| formula | symmetry | case | functional | remark | result | measured |
|---|---|---|---|---|---|---|
| KMgCl3 | P4/mbm, #127 | Se incorporated on the Cl sublattice (4-fold site), substituted fraction x = 1/24 | r²SCAN0 | - | calculated widest band gap in the vicinity of the Fermi level 3.066 eV; calculated electronic gap between occupied and empty levels 2.839 eV; M_tot per cell 1 μ_B; maximum site-projected spin moment 0.633 μ_B | - |
| HfTi3O8 | Immm, #71 | N incorporated on the O sublattice (site 2 of 3), substituted fraction x = 1/32 | optB88-vdW | doubtful | calculated widest band gap in the vicinity of the Fermi level 0.923 eV | - |
| B4N3P | Amm2, #38 | - | r²SCAN+rVV10 | - | calculated widest band gap in the vicinity of the Fermi level 0.693 eV; calculated electronic gap between occupied and empty levels 0.693 eV | - |
| As2S5 | Fdd2, #43 | Te incorporated on the S sublattice (next to 2 As), Te doping level: 10% | hybrid DFT (HSE06) | - | calculated widest band gap in the vicinity of the Fermi level 2.776 eV; calculated electronic gap between occupied and empty levels 2.776 eV | undoped As2S5 (amorphous): optical gap 2.2 eV (optical absorption edge) |
| Ga2Se2Te | I41md | Pt substituting for Ga, 1 in 16 | hybrid DFT (HSE06) | - | calculated widest band gap in the vicinity of the Fermi level 1.125 eV; calculated electronic gap between occupied and empty levels 1.125 eV; M_tot per cell 1 μ_B; maximum site-projected spin moment 0.336 μ_B | - |
| Pb4S3Se | Pmmm | - | DFT (r2SCAN) | - | calculated widest band gap in the vicinity of the Fermi level 0.572 eV; calculated electronic gap between occupied and empty levels 0.572 eV | - |
| SnGe3Si2N8 | R-3m | Ga substituting for Si, 1 in 4 | DFT-PBEsol | doubtful: the moment doesn't fit the electron count, so bands are partly filled on this k-mesh | calculated widest band gap in the vicinity of the Fermi level 1.508 eV; calculated electronic gap between occupied and empty levels 0.000 eV | - |
| Sr2InTaO6 | C2/m, #12 | - | hybrid DFT (HSE06) | - | calculated widest band gap in the vicinity of the Fermi level 5.679 eV; calculated electronic gap between occupied and empty levels 5.679 eV | Sr2InTaO6 (P21/c): band gap 3.84 eV (powder, diffuse reflectance) |
| WMoS3Se | - | neutral S on the W site in a sheet, supercell of 36 atoms | HSE12 | - | calculated widest band gap in the vicinity of the Fermi level 1.091 eV; calculated electronic gap between occupied and empty levels 1.091 eV | - |
| titanite-type CaGe2O5 | C2/c, #15 | Re incorporated on the Ca sublattice, Re doping level: 25% | hybrid DFT (HSE06) | - | calculated widest band gap in the vicinity of the Fermi level 1.945 eV; calculated electronic gap between occupied and empty levels 0.661 eV; M_tot per cell 3 μ_B | - |
| HfZrSSe3 | - | neutral Zr vacancy in a sheet, 48-atom cell | HISS | - | calculated widest band gap in the vicinity of the Fermi level 1.911 eV; calculated electronic gap between occupied and empty levels 1.911 eV | - |
| Y3RuO7 | C2221, #20 | - | hybrid DFT (HSE06) | not the ground state | calculated widest band gap in the vicinity of the Fermi level 2.158 eV; calculated electronic gap between occupied and empty levels 2.158 eV; maximum site-projected spin moment 1.862 μ_B | - |
| Mg2Pb5S7 | C2/m, #12 | neutral native S interstitial, supercell of 42 atoms | hybrid DFT (HSE06) | - | calculated widest band gap in the vicinity of the Fermi level 0.723 eV; calculated electronic gap between occupied and empty levels 0.723 eV | - |
| Ga4P3As | Cc, #9 | neutral O interstitial, supercell of 32 atoms | RS-DDH | - | calculated widest band gap in the vicinity of the Fermi level 1.781 eV; calculated electronic gap between occupied and empty levels 1.781 eV | GaP0.75As0.25 (alloy, F-43m): band gap 2.12 eV (300 K, indirect, single-crystal epitaxial film, optical measurement) |
| AgCuCdSiS4 | I-4, #82 | Sb incorporated on the S sublattice, substituted fraction x = 1/16 | hybrid DFT (HSE06) | doubtful | calculated widest band gap in the vicinity of the Fermi level 0.813 eV; M_tot per cell 0.000 μ_B; maximum site-projected spin moment 0.000 μ_B | - |
| chalcopyrite CdSnAs2 | - | Y incorporated on the Cd sublattice, substituted fraction x = 1/8 | hybrid DFT (HSE06) | - | calculated widest band gap in the vicinity of the Fermi level 0.353 eV; calculated electronic gap between occupied and empty levels 0.000 eV | undoped CdSnAs2 (chalcopyrite, I-42d): band gap 0.26 eV (298 K) |